{"compound": "Pd2AgAuH2", "space_group": "Cmmm, no. 65", "method": "isotropic Eliashberg theory in PBEsol", "superconducting temperature by isotropic Eliashberg theory [K]": 2.2}
{"compound": "Na5Li3Nb8O24", "space_group": "R3, no. 146", "method": "r²SCAN", "remark": "without LO-TO splitting", "top optical phonon [cm-1]": 913}
{"compound": "ScAg2In", "space_group": "Fm-3m, no. 225", "method": "r2SCAN+rVV10", "theoretical band gap [eV]": 0.00}
{"compound": "AgAuCl2", "space_group": "Pccm, no. 49", "method": "r2SCAN, averaged at 300 K", "mean hole mass [mₑ]": 0.51}
{"compound": "2H-molybdenum(IV) selenide", "method": "r2SCAN+D4", "net moment [μB/atom]": 0.00}
{"compound": "silver mercuric iodide (Ag2HgI4)", "space_group": "P21, no. 4", "method": "r²SCAN", "volume [Å³/atom]": 39.1, "measured": "Ag2HgI4 (I-4): volume 36.01 Å³/atom (diffraction)"}
{"compound": "RbFeS2", "space_group": "C2/c, no. 15", "method": "r2SCAN+rVV10", "density-of-states mass of the electrons [mₑ]": 5.27, "electron mass in the lightest direction [mₑ]": 2.11, "electron mass in the heaviest direction [mₑ]": 21.09, "electrons' distance to the next band at their edge [eV]": 0.14, "density-of-states mass of the holes [mₑ]": 2.09, "hole mass in the lightest direction [mₑ]": 0.75}
{"compound": "PdCuBe2", "space_group": "Fm-3m, no. 225", "method": "r²SCAN", "energy of formation [eV/atom]": -0.32}
{"compound": "barium digermanide (BaGe2)", "space_group": "P-3m1, no. 164", "method": "linear response in PBEsol", "electron-phonon coupling λ": 0.18}
{"compound": "CaGaTeBr3", "space_group": "P3m1", "method": "r2SCAN+D3", "volume [Å³/atom]": 32.5}
{"compound": "SrNiCuSi", "space_group": "R3m, no. 160", "method": "r2SCAN, from the optical spectrum", "plasma energy of the free electrons [eV]": 5.04}
{"compound": "CaAuP", "space_group": "P63/mmc, no. 194", "method": "r²SCAN", "volume [Å³/atom]": 20.8, "measured": "volume 20.47 Å³/atom (diffraction)"}
{"compound": "cubic boron nitride", "system": "temperature: 300", "method": "r²SCAN", "lattice thermal conductivity along c at 300 K by the Boltzmann equation in r2SCAN [W/(m K)]": 850.32, "measured": "thermal conductivity 740 W/(m K) (cubic, 296 K)"}
{"compound": "CePt5Si", "space_group": "P4/mmm", "method": "isotropic Eliashberg theory in r2SCAN", "superconducting temperature by isotropic Eliashberg theory in r2SCAN [K]": 0.0}
{"compound": "orthorhombic CsAgCl2", "method": "r²SCAN", "electronic permittivity by r2SCAN": 3.18}
{"compound": "half-Heusler TaFeSb", "space_group": "F-43m, no. 216", "method": "r2SCAN, at 300 K with vibrations", "volume at 300 K with vibrations by r2SCAN [Å³ per atom]": 17.35}
{"compound": "BiSb(PO4)2", "space_group": "Pm, no. 6", "method": "r²SCAN", "remark": "with a line 95% as strong at 346 cm⁻¹", "strongest Raman line between 120 and 400 cm⁻¹ [cm⁻¹]": 251}
{"compound": "LiRh2Ge", "space_group": "Fm-3m", "method": "r²SCAN", "highest vibration at Γ, without the longitudinal shift [cm⁻¹]": 454, "lowest optical vibration [cm⁻¹]": 206, "root-mean-square frequency of the vibrations [cm⁻¹]": 273}
{"compound": "LiPdCuH2", "space_group": "P3m1, no. 156", "method": "r²SCAN", "energy of formation [eV/atom]": -0.17}
{"compound": "Mo4O11Br2", "space_group": "C2, no. 5", "method": "r²SCAN", "electronic permittivity": 5.32}
{"compound": "Cu7Al16", "space_group": "Fm-3m, no. 225", "method": "r²SCAN", "net moment [μB/atom]": 0.00}
{"compound": "BaCa5I6F6", "space_group": "Pmm2, no. 25", "method": "vdW-DF3-opt2", "volume [Å³/atom]": 24.6}
{"compound": "Rb3Au7", "space_group": "Cmmm, no. 65", "method": "PBEsol", "energy of formation [eV/atom]": -0.20}
{"compound": "HfMoSi", "space_group": "P-62m", "method": "r²SCAN", "volume [Å³/atom]": 16.4}